Crystal	Symmetry	experiment	Theory	Remark	Result
rhombohedral AlF3 (0001) with a hexagonal Co (0001) overlayer, coincidence cell 2	-	-	r²SCAN+rVV10	-	shortest film–substrate distance 2.05 Å; interface dipole barrier -2.06 eV
rhombohedral RbPrSe2 (0001) with an orthorhombic BaGeO3 (001) overlayer	-	-	r²SCAN+rVV10	-	ideal work of separation 0.250 J/m²; shortest film–substrate distance 2.74 Å; interface dipole barrier 0.383 eV
film of MoN on BeTe (110)	-	-	r²SCAN with HSE06 band edges	this method failed a lab check: a barrier's change between two contacts on one III–V crystal; this method failed a lab check: a barrier's change between two nitrides or other such compounds on Si or Ge	Ec − EF at the interface 1.57 eV; EF − Ev at the interface 0.843 eV
cubic BeSe (111)A with an orthorhombic Y4C5 (010) overlayer, coincidence cell 2	-	-	r²SCAN+rVV10	-	shortest film–substrate distance 1.67 Å; interface dipole barrier -0.250 eV
cubic LiBr (110) with a cubic LuPd (110) overlayer, coincidence cell 2	-	-	r²SCAN+rVV10	this method failed a lab check: work of separation	ideal work of separation 0.674 J/m²
orthorhombic BaNb2O6 (021) with a cubic AgBr (110) overlayer, coincidence cell 3	-	-	r²SCAN+rVV10	-	ideal work of separation 0.647 J/m²; shortest film–substrate distance 2.15 Å; interface dipole barrier 1.48 eV
TiTaC	#62	-	r²SCAN	-	bulk modulus B0 223 GPa
cubic VH2 (111) with a hexagonal Mg (0001) overlayer	-	-	r²SCAN+rVV10	-	ideal work of separation 1.40 J/m²; shortest film–substrate distance 1.95 Å; work function of the film minus that of the substrate -0.711 eV
ZnGa2GeP4	#111	-	G0W0 with spin-orbit coupling	-	theoretical VBM–CBM gap 1.19 eV
P-3m1 La2O3(0001) on P21/m PbTi3O7(001)	-	-	r²SCAN+rVV10	-	ideal work of separation 1.73 J/m²; shortest film–substrate distance 1.85 Å; interface dipole barrier -0.924 eV
rhombohedral BiAlO3 (11-20) with a rutile RuO2 (100) overlayer	-	-	r²SCAN+rVV10	-	shortest film–substrate distance 1.90 Å; interface dipole barrier 0.156 eV
zircon-type YVO4 (100) with a 1T'-MoTe2 (001) overlayer	-	-	r²SCAN+rVV10	-	shortest film–substrate distance 3.27 Å; interface dipole barrier -0.327 eV
Fm-3m Pt(111) on P63/mmc WSe2(0001)	-	-	r²SCAN+rVV10	-	shortest film–substrate distance 2.61 Å; interface dipole barrier 1.17 eV
rhombohedral InF3 (10-14) with a δ-Ni2Si (001) overlayer	-	-	r²SCAN+rVV10	this method failed a lab check: work of separation	ideal work of separation 1.95 J/m²
D022 TiAl3	-	bulk modulus = 97 GPa (ultrasonic pulse echo)	r²SCAN	-	bulk modulus B0 116 GPa
Mo(110) on TaN-ended TaN(0001) (ε-TaN structure)	-	-	r²SCAN+rVV10	-	ideal work of separation 3.88 J/m²; Wad (capped at 2γ_metal) 3.88 J/m²; wetting angle 81.3 deg; vertical distance across the interface 1.91 Å